Calculations on CoNiSi$_{2}$ (space group Pmm2) with WC yield a net magnetic moment of 0.1 μB per atom.

With Tersoff (force field), we obtain for diamond-cubic germanium (space group Fd$\bar{3}$m) a volume of 23 Å³ per atom. Experiment gives Ge (Fd-3m) a volume of 22.64 Å³/atom (298 K, diffraction).

Calculations on HfWO$_{5}$ (space group Pmc2$_{1}$) with r2SCAN meta-GGA yield a mean electron effective mass of 1.86 electron masses.

With GGA-PBE, we obtain for InBi$_{2}$FeO$_{6}$ (space group R3) a volume of 14 Å³ per atom.

With DFT-LDA, we obtain for an ultrathin sheet of PbHgSe$_{2}$ (-0.75% biaxial strain in its plane) (remark: doubtful) an ionization potential of 5.6 eV.

With GGA-PBE, we obtain for Sr3Zr2O7 (space group I4/mmm) a density of 5.063 g/cm³, a mean distance to the nearest neighbour of 2.211 Å, a lattice constant a of 4.166 Å, a lattice constant c of 21.06 Å and a mean distance from the Zr site to its 6 nearest neighbours of 2.089 Å.

With revPBE+D3(BJ), we obtain for Cs$_{2}$O$_{6}$IBr (space group Cm) a lowest optical phonon at the zone centre (negative if imaginary) of 52.29 cm⁻¹.

With GGA-PBE, we obtain for spinel CdIn2O4 (space group Fd-3m) a lattice constant a of 9.304 Å, a density of 6.698 g/cm³, a mean distance to the nearest neighbour of 2.212 Å, a shortest distance from In to its first shell of neighbours of 2.209 Å and a longest distance from In to its first shell of neighbours of 2.209 Å. Experimentally, it has a = 9.167 Å (spinel) and a density of 6.92 g/cm³ (spinel, powder).

With PET-MAD-S 1.6 (machine-learned potential), we obtain for L10 TiGa (remark: without LO-TO splitting) a highest zone-center phonon frequency of 269 cm⁻¹.

Calculations on WMo$_{3}$O$_{12}$ (space group Pm) (+1.2% biaxial strain in the (001) plane) with r²SCAN+rVV10 yield a volume of 12 Å³ per atom.

With GGA-PBE, we obtain for scheelite-type potassium perruthenate a net magnetic moment of 0.2 μB per atom.

Calculations on PbCaSb4O12 (space group P-31m) with GGA-PBEsol yield a density of 6.081 g/cm³, a mean distance to the nearest neighbour of 2.058 Å, a lattice constant a of 5.302 Å, a lattice constant c of 10.39 Å and a mean distance from the Pb site to its 6 nearest neighbours of 2.552 Å.

With HSE06@PBE, we obtain for GaAlSb$_{2}$ (space group R3m) (at 0.5 GPa) a theoretical band gap of 0.7 eV.

With MACE-MPA-0 (machine-learned potential), we obtain for NaAgBrI (space group R3m) an elastic constant C11 of 19.89 GPa, an elastic constant C12 of 25.88 GPa, an elastic constant C13 of 14.13 GPa, an elastic constant C33 of 31.19 GPa and an elastic constant C44 of -1.30 GPa.

Calculations on iron(II) oxide (space group I$\bar{4}$m2) with DFT-LDA yield a formation energy of -1.1 eV per atom. In experiments on FeO (wüstite, Fm-3m), the formation enthalpy is -272 kJ/mol (298.15 K, actual composition about Fe0.95O).

Calculations on HfSSe (space group P3m1) with PBE+D3(BJ) yield a shear modulus (Hill average) of 27.51 GPa, a Young's modulus (Hill average) of 66.57 GPa, an elastic constant C11 of 132.3 GPa, an elastic constant C12 of 25.53 GPa and an elastic constant C13 of 8.70 GPa.